PBEsol run on vacancy-ordered double perovskite cesium tin(IV) chloride (Fm-3m, #225), +2% biaxial strain in (001), no Poisson relaxation finished: total energy per atom referenced to zero strain = 1.946 meV per atom, average in-plane stress (tensile positive) = 0.464 GPa
vdW-DF-cx run on lanthanum yttrium oxide (P3m1, #156), at 7.5 GPa finished: V/N = 14.1 Å3/atom
r2SCAN run on SnGe2S3 (I4/mmm, #139), with the lattice vectors of SnGe2Se3 finished: calculated VBM–CBM gap = 0.00 eV
r2SCAN run on ordered AlP0.75As0.25 (Amm2, #38), with the lattice vectors of Al4P3Sb finished: reciprocal of the direction-averaged inverse hole effective mass = 0.315 m_e
r2SCAN run on europium(II) hydride (Fm-3m, #225) finished: V/N = 14.5 Å3/atom; vs observed: EuH2 (Pnma): volume 14.20 Å³/atom (diffraction)
MACE-MPA-0 (machine-learned potential) run on K2SbNbO6 (P4/mmm) finished: E_f = -2.13 eV/atom
WC run on CdSn3O4, free-standing 2D crystal (remark: doubtful) finished: E_vac − E_CBM = 3.02 eV
PBE+U run on EuY4Ge2Si2 (Cmce, #64) finished: calculated E_CBM − E_VBM over the mesh k-points only (may exceed the true Eg, taken as 0 if below 0.1 eV) = 0.00 eV